With DFT-PBEsol, we obtain for monoclinic AlTaO4 in P2/c a volume of 10.1 Å³ per atom. Experiment gives AlTaO4 (C2/m) a volume of 11.73 Å³/atom (diffraction). Calculations on rhombohedral AlGa3BAs5 in R3m with DFT-PBE yield a volume of 22.1 Å³ per atom. Calculations on cubic YSn3 in Pm-3m with optB86b-vdW yield a volume of 25.7 Å³ per atom. With DFT-r2SCAN, we obtain for orthorhombic CuSn4 in Ccce a volume of 24.0 Å³ per atom.